Formula & Symmetry & Case & Theory & Remark & Result & measured \\
\hline
nickel palladium silicide (Ni2PdSi4) & R-3m, rhombohedral & (10-17) surface, nonmagnetic calculation & r2SCAN meta-GGA & - & surface energy γ 1.57 J/m^2 & - \\
barium magnesium fluoride (Ba2MgF6) & I4/mmm, tetragonal & (101) surface & r2SCAN meta-GGA & - & surface energy γ 0.64 J/m^2 & - \\
Ba2InO3Cl & P4/nmm, tetragonal & - & r2SCAN meta-GGA & - & compression modulus 72 GPa & - \\
CsLaZnS3 & Cmcm & - & r2SCAN+rVV10 & - & lowest hole effective mass in any crystal direction 0.83 m₀; hole effective mass in the heaviest direction 11.4 m₀; absolute VBM offset between spin channels 0.00 eV; splitting between the top two valence bands at the VBM 0.03 eV & - \\
HgPb4 intermetallic & R-3m, rhombohedral & - & r2SCAN meta-GGA & - & formation enthalpy 0.01 eV/atom & - \\
langasite-type Ba3Zn3(TeO6)(PO4)2 & - & - & HSE06 hybrid DFT & - & cell volume per atom 14.5 Å3/atom & volume 14.28 Å³/atom (293 K, diffraction) \\
calcium yttrium sulfide (CaY2S4) & Pnma, orthorhombic & - & r2SCAN+U, scaled to measurement & - & photoluminescence (PL) emission energy of divalent manganese from r2SCAN with a Hubbard U correction 2.13 eV & - \\
hafnium aluminum nitride (Hf3Al2N) & P4132, cubic & - & r2SCAN meta-GGA & - & formation enthalpy -0.92 eV/atom & - \\
Ba2GeAs2 & P21/c, monoclinic & - & r2SCAN meta-GGA & - & mass per unit volume 5.19 g/cm³; formation energy with respect to competing phases -16 meV/atom; atomisation energy per atom 3.84 eV/atom & - \\
Pt5Cd & Cmmm & - & r2SCAN+rVV10 & - & mass per unit volume 19.32 g/cm³; formation energy with respect to competing phases 6 meV/atom; atomisation energy per atom 5.50 eV/atom; electronic density of states at the Fermi level N(E_F) 0.89 per eV per atom & - \\
cubic aluminium arsenide & - & - & DD-r2SCANH with spin-orbit coupling & - & energy by which the lowest direct gap exceeds the band gap with the DD-r2SCANH functional 0.93 eV & - \\
SrCu2Al3 intermetallic & Cmcm, orthorhombic & (110) surface & the study of adsorption in HSE06+D4 (starting from r2SCAN's structures) & - & ΔE_S* (HSE06+D4) -2.26 eV & - \\
tantalum manganese boride (TaMn2B4) & Immm, orthorhombic & (112) surface & r2SCAN meta-GGA & - & surface energy γ 2.44 J/m^2 & - \\
PtS-type platinum monoxide(110) surface & - & - & r2SCAN meta-GGA & - & surface energy γ 1.39 J/m^2 & - \\
praseodymium copper sulfide (PrCuS2) & P21/c, monoclinic & - & HSE06 hybrid DFT & 4f levels left out & calculated bandgap 2.04 eV & - \\
rubidium gallium oxide (RbGaO2) & Pbca, orthorhombic & Zn_Ga & r2SCAN, against HSE06's band edges & - & energy separation between the deepest defect level and the nearest band edge 1.82 eV; acceptor charge transition level referenced to the VBM 1.82 eV; classical energy barrier to non-radiative capture at the defect 1.78 eV; E_peak of the acceptor emission 2.31 eV & - \\